DFT results

Ge2 Mo1 Ni2 Pd1 (space group P4mm, No. 99), +5.4% shear deformation between [110] and [001] by PBEsol → density of electronic states g(E) within roughly 0.2 eV on either side of the Fermi level 0.849 states/eV per atom, E_strain 6.944 meV/atom, shear stress 3.052 GPa
ScPt2Cd (space group P4/mmm), at 20 GPa by WC+SOC → density of electronic states g(E) within roughly 0.2 eV on either side of the Fermi level 0.240 states/eV per atom, ⟨v_F⟩ 8.079 10⁵ m/s
Ca4AgO5 (space group I4/m) by HSE06 → density of electronic states g(E) within roughly 0.2 eV on either side of the Fermi level 0.267 states/eV per atom
SrMnO3 (space group R-3c) by LAK (remark: not the ground state) → cell volume per atom 11.4 Å3/atom; vs lab value: SrMnO3 (P63/mmc): volume 11.64 Å³/atom (diffraction)
Al3 Co2 Pt1 (space group P4/mmm, No. 123) by PBEsol → bulk modulus 197 GPa
Ba1 F6 Ir1 (space group R-3m, No. 166) by SevenNet-0 (machine-learned potential) → bulk modulus 47 GPa
PdNiGe2 (space group P21/m), -3.6% uniaxial strain along [001], other dimensions held by PBEsol → density of electronic states g(E) within roughly 0.2 eV on either side of the Fermi level 0.295 states/eV per atom, E_strain 12.54 meV/atom, uniaxial tensile stress (negative in compression) -7.927 GPa
Ga5 In2 P1 Sb6 (space group R3m, No. 160), at 1 GPa by r2SCAN → computed energy band gap 0.00 eV
Pd9NiAg2 (space group P4/mmm), -3% biaxial strain in the (001) plane, other dimensions held by r2SCAN → density of electronic states g(E) within roughly 0.4 eV on either side of the Fermi level 1.010 states/eV per atom, spin polarization near the Fermi level -28.00 %
Rb3CrH6 (space group Fm-3m) by LDA → conduction-band effective mass 0.64 m_0
Au (space group Fm-3m), +2.4% uniaxial strain along [110], other dimensions held by LDA → density of electronic states g(E) within roughly 0.2 eV on either side of the Fermi level 0.286 states/eV per atom, ⟨v_F⟩ 13.37 10⁵ m/s
In1 Ni1 Pd4 (space group Cmmm, No. 65), at 3 GPa by r²SCAN+rVV10 → magnetization M 0.19 Bohr magnetons per atom